Calculated properties

Task: estimate the r2SCAN result for Mg(i)^{×} in ordered Mg0.5Zn0.5O [#65] (32-atom cell, from the pure elements) (remark: doubtful: it includes the strain energy of another functional's geometry).
Answer: defect formation energy 0.88 eV

In experiments on InTe (P63/mmc), the band gap is 2.1 eV (film, 1 layer, scanning tunnelling spectroscopy).
Task: estimate the PBE+D3(BJ) result for a sheet of InTe [R3m] (3 layers).
Answer: calculated band gap 0.76 eV

Task: estimate the PBE+rVV10L result for a (100) slab of TaTiSi2 (about 10 Å thick (on the ordered crystal's own axes)).
Answer: work function 4.17 eV

Q: What does r2SCAN give for a two-dimensional (2D) nanosheet of Al5InTe3Se3?
A: The mean distance to the nearest neighbour is 2.536 Å, the height between the outermost atoms is 5.233 Å, the lattice constant a is 3.973 Å, the lattice constant b is 20.62 Å, the mean distance from In to its 4 nearest neighbours is 2.666 Å and the mean distance from Al to its 4 nearest neighbours is 2.588 Å.

Q: What does PBE give for Al2GaB3P6 [#8]?
A: The static permittivity is 11.0.

Task: estimate the PBE result for the (100) surface plane of V2RuCoSi2 [#31] (5.5 Å film).
Answer: mean distance to the nearest neighbour 2.323 Å, distance between the film's outermost nuclei 4.307 Å and shortest distance between two atoms 2.157 Å

Task: estimate the PBE result for MgNi4S8 [R-3m] (remark: doubtful).
Answer: density of states within about 0.4 eV of the Fermi level 0.497 states/eV per atom

Experiment gives Ta2O5 (phase not stated) an electron affinity of 3.3 eV.
Task: estimate the revPBE result for the (010) surface plane of tantalum(V) oxide [#59] (19.7 Å film).
Answer: electron affinity 4.31 eV

Experiment gives InAs (F-43m) a volume of 27.79 Å³/atom (diffraction).
Q: What does PET-OMat-S (machine-learned potential) give for zinc-blende indium monoarsenide [#216]?
A: The volume is 29.7 Å³ per atom.

Q: What does HSE06 give for CdPb2Hg3S3Se3 [P31m]?
A: The calculated band gap is 0.20 eV.

Task: estimate the PBEsol result for the (11-20) surface of TaNbC [P3m1] (4.7 Å film).
Answer: density of states within about 0.2 eV of the Fermi level 0.805 states/eV per atom

Q: What does RPBE give for S(B) in Re7B3 [#186] (8.33% S)?
A: The density of states within about 0.4 eV of the Fermi level is 0.539 states/eV per atom.

Q: What does PBE give for In(Ga)^{×} in In2GaAlN4 [#6] (32-atom cell, from the pure elements) (remark: doubtful: it includes the strain energy of another functional's geometry)?
A: The defect formation energy is 1.71 eV.

Task: estimate the PET-OMAD-S (machine-learned potential) result for MgIn5 [#189].
Answer: volume 24.7 Å³ per atom

In experiments on ZnSe (P63mc), the volume is 22.39 Å³/atom (diffraction).
Task: estimate the PET-MAD-S 1.6 (machine-learned potential) result for wurtzite zinc monoselenide.
Answer: volume 22.8 Å³ per atom

Q: What does PBEsol give for the (11-20) surface plane of Ga2NAs [#156] (5.4 Å film)?
A: The ionization potential is 5.07 eV.

Task: estimate the PBE result for Sn(P) (next to 1 Al and 3 Ga) in Ga2AlP2Sb [#156] (1 in 8).
Answer: calculated gap between filled and empty levels 0.000 eV

Task: estimate the AM05 result for Al10As2Sb3P5 [#6].
Answer: energy of mixing from Al5AsSb4 and Al5AsP4 in the R3m structure 40.26 meV/atom

Task: estimate the PET-OMAD-S (machine-learned potential) result for WAs [#186].
Answer: volume 16.9 Å³ per atom

When AuSn4 (η, Aea2) is measured, the formation enthalpy is -38.7 kJ/mol (273 K).
Q: What does PBE give for eta-AuSn4 [#68]?
A: The energy of formation is -0.07 eV per atom.

Task: estimate the PBEsol result for the (11-20) surface plane of CoCuSi4 [#166] (5.8 Å film) (remark: doubtful: it includes the strain energy of another functional's geometry).
Answer: surface energy 1.60 J/m²

Q: What does LDA give for LaScSb2O6 [#160]?
A: The calculated band gap is 3.28 eV.

Task: estimate the PBEsol result for the (010) surface plane of disodium sulfide [#62] (4.3 Å film).
Answer: electron affinity 1.53 eV

Q: What does HSE06 give for the (11-20) surface of Al2NP [P3m1] (5.2 Å film)?
A: The calculated smallest direct gap is 2.474 eV.